PET-OMat-S (machine-learned potential) gives CrTaNbN$_{3}$ (P3m1, No. 156) a lowest optical phonon frequency at Γ (imaginary shown as negative) of 86.42 cm⁻¹. hybrid DFT (HSE06) predicts that BaFe$_{2}$Ga$_{5}$ (Immm, No. 71) has a volume per atom of 20 Å^3/atom. vdW-DF-cx gives TaIr$_{2}$ (Fd$\bar{3}$m, No. 227) (remark: doubtful: it includes the strain energy of another functional's geometry) a heat of formation of -0.2 eV per atom. BEEF-vdW gives CaZrN$_{2}$ (R$\bar{3}$m, No. 166) a lowest optical phonon frequency at Γ (imaginary shown as negative) of 102.5 cm⁻¹. hybrid DFT (HSE06) gives Cr$_{7}$Ge (Pm$\bar{3}$, No. 200) (biaxial ε$_{∥}$ = -2%, (111) plane) a calculated VBM–CBM gap of 0.0 eV. PBEsol+DMFT predicts that Pt2Nb2MoWS12 (C2) has a long-time d-shell moment in the paramagnet (maximum over sites) of 0.313 Bohr magnetons, a highest instantaneous on-site magnetic moment of the d electrons of 1.770 Bohr magnetons and a quasiparticle mass enhancement factor m*/m$_{b}$ of 1.078. optPBE-vdW gives Ce$_{2}$CuRh$_{5}$B$_{2}$ (I4/mmm, No. 139) a D(E) averaged from about 0.2 eV below to about 0.2 eV above E$_{F}$ of 1.561 states/eV per atom, a spin polarization around the Fermi energy of 60.52 % and a maximum site-projected spin moment of 0.411 Bohr magnetons. DFT (PBEsol) predicts that TiCoCuNi (F-43m) (remark: without LO-TO splitting) has a highest-frequency Γ mode without LO–TO splitting of 251 cm⁻¹. DFT (r2SCAN) predicts that LaAg$_{2}$Sn$_{2}$ (I4/mmm, No. 139) has a volume per atom of 25 Å^3/atom. rev-vdW-DF2+SOC gives Mn$_{3}$PtNi$_{2}$ (Pmma, No. 51) a net spin moment of 2.1 μB per atom. rVV10 predicts that C8H6Te2 (P21/c) has a directionally averaged hole effective mass (harmonic mean) of 1.044 m₀, a Hill shear modulus of 5.68 GPa, an E$_{Hill}$ of 14.85 GPa and a polycrystalline Poisson's ratio ν (Hill average) of 0.308. RS-DDH predicts that C$_{6}$H$_{6}$BFO$_{2}$ (P2$_{1}$/c, No. 14) (biaxial ε$_{∥}$ = +2%, (010) plane) has a calculated minimum vertical band gap of 6.669 eV. PET-MAD-S 1.6 (machine-learned potential) gives BeHgSi$_{2}$N$_{4}$ (C222, No. 21) a volume per atom of 15 Å^3/atom. TASK gives BaSCl (C2/m, No. 12) a calculated minimum vertical band gap of 3.399 eV. DFT-LDA predicts that Li$_{2}$TlGaSe$_{4}$ (Ama2, No. 40) (remark: doubtful: it includes the strain energy of another functional's geometry) has a configurational energy (I$\bar{4}$ ordering taken as zero) of 30.13 meV atom⁻¹. DD-PBE0 gives selenium trioxide (Cmcm, No. 63) (pressurized to 4 GPa) a calculated VBM–CBM gap of 5.5 eV. r2SCAN+D3(BJ) predicts that TiVSn$_{2}$S$_{8}$ (P$\bar{3}$m1, No. 164) has a volume per atom of 21 Å^3/atom. EAM (force field) gives MoAu$_{3}$ (R$\bar{3}$m, No. 166) (remark: without LO-TO splitting) a highest-frequency Γ mode without LO–TO splitting of 156 cm⁻¹. vdW-DF3-opt1 gives Ti$_{2}$RuNiSb$_{2}$ (I$\bar{4}$2d, No. 122) an effective mass of electrons of 1.00 m₀. DFT (r2SCAN) predicts that NbZrAl$_{4}$ (F$\bar{4}$3m, No. 216) has a heat of formation of -0.5 eV per atom. DFT (PBEsol) predicts that ordered Cs$_{0.5}$Li$_{0.5}$O (C2/c, No. 15) (remark: doubtful) has an effective mass of electrons of 1.01 m₀. PET-OMat-S (machine-learned potential) gives Nb$_{3}$W$_{2}$Mo$_{2}$ (R$\bar{3}$m, No. 166) (remark: without LO-TO splitting) a highest-frequency Γ mode without LO–TO splitting of 246 cm⁻¹. DFT (PBEsol) gives Ba$_{2}$MgZnN (P4/mmm, No. 123) a D(E) averaged from about 0.2 eV below to about 0.2 eV above E$_{F}$ of 0.640 states/eV per atom, a Hill shear modulus of 23.76 GPa, an E$_{Hill}$ of 59.49 GPa, an elastic tensor component C$_{11}$ of 76.16 GPa, an elastic tensor component C$_{12}$ of 15.59 GPa and an elastic tensor component C$_{13}$ of 20.68 GPa. hybrid DFT (HSE06) gives ordered SnSe$_{0.25}$S$_{0.75}$ (Cm, No. 8) (Cm site ordering, fraction of unlike pairs = 40%) a calculated VBM–CBM gap of 0.7 eV. When SnSe0.25S0.75 (alloy, orthorhombic, Pnma) is measured, the smallest direct gap is 1.2 eV (film, UV-Vis transmission).